First-principles data

formula & space group & system & theory & remark & result & lab value \\
\hline
CsCl-type HfRu & - & (110)-oriented surface, thickness t = 9.1 Å & PBE & - & electronic DOS in a window of about ±0.2 eV centered on the Fermi energy 0.571 states/eV per atom & - \\
monoclinic In2AlPAs2 & Cm & - & PBEsol & - & cell parameter a 13.74 Å; b lattice parameter 4.155 Å; c-axis lattice parameter 5.876 Å; ρ 4.786 g/cm^3; mean NN distance 2.458 Å; average distance from Al to its 4 nearest neighbors 2.442 Å & - \\
rhombohedral GeSb2Se2Te2 & R3m & - & rSCAN & doubtful: it includes the strain energy of another functional's geometry & formation enthalpy -0.1 eV/atom & - \\
CoFe & Cmme & (010) surface, 7.9 Å film & r²SCAN & - & electronic DOS in a window of about ±0.2 eV centered on the Fermi energy 0.669 states/eV per atom; spin polarization ratio near the Fermi energy -63.41 %; max. atomic spin moment ms 2.892 μ_B & - \\
monoclinic Sc5InN6 & C2/m & (100)-oriented surface, thickness t = 6.8 Å & r²SCAN & - & calculated Eg^dir 1.209 eV & - \\
monoclinic Sb3GaSe2Te4 & Cm & two-dimensional crystal, 2-layer & PBE+D3(BJ) & doubtful & conduction band minimum below the vacuum level 4.5 eV & - \\
hexagonal tin carbide (SnC) & P63mc & (10-10)-oriented surface, H-capped slab of thickness 12.3 Å & HSEsol & - & calculated energy band gap 2.5 eV & - \\
rhombohedral ordered GaTe0.5Se0.5 & R3m & two-dimensional crystal, 4-layer & HSE06@PBE & - & calculated energy band gap 0.9 eV & GaTe0.5Se0.5 (alloy, monoclinic, C2/m): band gap = 1.8 eV (nanostructure, photoluminescence) \\
monoclinic dipotassium molybdate (K2MoO4) & C2/m & - & r²SCAN & - & volume 18 Å³ per atom & volume = 18.21 Å³/atom (diffraction) \\
epsilon-FeSi & P213 & - & PBE & - & calculated energy band gap 0.2 eV & band gap = 0.06 eV (cubic, approximate, below 100 K; gap closes at higher temperature) \\
tetragonal ordered Ge2.5Si0.5N4 & I-4 & gallium on the germanium site (site 2 of 2), site fraction 1/10 & PBEsol & - & calculated largest Eg near the Fermi energy 2.102 eV; calculated HOMO-LUMO energy gap ΔEHL 0.000 eV & - \\
trigonal ordered Cd0.25Zn0.75S0.75Se0.25 & P3m1 & neutral vacancy on the zinc sublattice (next to 4 S), +3% biaxial epitaxial strain on (0001) (ordered-phase indexing), 32-atom simulation cell & PBEsol & - & average outward breathing displacement of the defect's nearest neighbours 0.020 Å; maximum host-atom displacement 0.261 Å & - \\
cubic palladium diarsenide (PdAs2) & Pa-3 & (001)-oriented surface, thickness t = 12.0 Å & optB88-vdW & doubtful: it includes the strain energy of another functional's geometry & specific surface energy 1.0 J m⁻² & - \\
chalcopyrite copper aluminum ditelluride & - & (110)-oriented surface, thickness t = 8.5 Å & PBEsol & - & conduction band minimum below the vacuum level 4.2 eV & - \\
monoclinic TiZrPTe2 & C2/m & two-dimensional crystal, 2-layer & PBE+D3(BJ) & - & electronic DOS in a window of about ±0.2 eV centered on the Fermi energy 0.466 states/eV per atom & - \\
cubic cadmium selenide & F-43m & (110)-oriented surface, thickness t = 10.7 Å & PBEsol & - & mean NN distance 2.592 Å; distance between the top and bottom atomic planes of the slab 8.966 Å; smallest interatomic separation 2.567 Å & - \\
PbSi2C3 & P63mc & neutral Pb vacancy, 36-atom cell & PBEsol & - & average outward breathing displacement of the defect's nearest neighbours -0.560 Å; maximum host-atom displacement 1.061 Å & - \\
delta-zinc chloride & - & (100)-oriented surface, thickness t = 12.8 Å & HSE06@PBE & - & ionization potential 8.2 eV & - \\
trigonal ordered Mg0.25Zn0.75S0.5Se0.5 & P3m1 & (11-20)-oriented surface, thickness t = 10.0 Å & PBEsol+D3 & - & calculated energy band gap 2.4 eV & - \\
trigonal ordered Cd0.5Zn0.5S0.5Se0.5 & P3m1 & (11-20)-oriented surface, thickness t = 6.1 Å & PBEsol & - & specific surface energy 0.4 J m⁻² & - \\
hexagonal tungsten mononitride (WN) & P63mc & (10-10)-oriented surface, thickness t = 5.0 Å & PBEsol & - & electron work function 5.0 eV & WN (phase not stated): work function = 5 eV (capacitor top electrode material) \\
rock-salt LiBr & Fm-3m & (001) surface, 13.8 Å film & WC & doubtful: it includes the strain energy of another functional's geometry & specific surface energy 0.1 J m⁻² & - \\
rhombohedral RuNi & R-3m & - & PBE & - & formation enthalpy 0.2 eV/atom & - \\
cubic Co3Cu & Pm-3m & (111)-oriented surface, thickness t = 6.1 Å & PW91 & - & net magnetic moment μ 1.3 μB per atom & - \\
BiSbS3 & - & Pb substituting for Bi in a sheet, 1 in 4 & PBE & doubtful: the moment doesn't fit the electron count, so bands are partly filled on this k-mesh & net spin magnetization integrated over the cell 0.778 μ_B; max. atomic spin moment ms 0.071 μ_B & - \\
O3-type sodium chromite & - & sulfur on the oxygen site, site fraction 1/14 & PBEsol & not the ground state & calculated largest Eg near the Fermi energy 1.157 eV; calculated HOMO-LUMO energy gap ΔEHL 1.157 eV & - \\
cubic ordered LiZnAs0.25P0.75 & P-43m & - & PBE & - & electron effective mass m* 0.25 mₑ & - \\
hexagonal La3ScGe3 & P-6m2 & (11-20)-oriented surface, thickness t = 4.7 Å & r²SCAN & - & electron work function 2.8 eV & - \\
B20 nickel monosilicide & P213 & (001)-oriented surface, thickness t = 13.4 Å & r²SCAN & - & specific surface energy 0.9 J m⁻² & - \\
trigonal zinc silicon nitride (ZnSiN2) & P3m1 & silver on the zinc site, x_Ag = 11.1% & PBEsol & - & cell parameter a 3.036 Å; c-axis lattice parameter 5.290 Å; avg. dopant–NN distance (4 neighbors) 2.149 Å; ΔV_atom/V_atom 0.914 % & - \\
tetragonal CuSnO2 & P4mm & - & LDA & doubtful & electronic DOS in a window of about ±0.4 eV centered on the Fermi energy 0.448 states/eV per atom & - \\
SiGeO4 & I41md & (110) surface, 4.3 Å film & r²SCAN & - & calculated Eg^dir 3.879 eV & - \\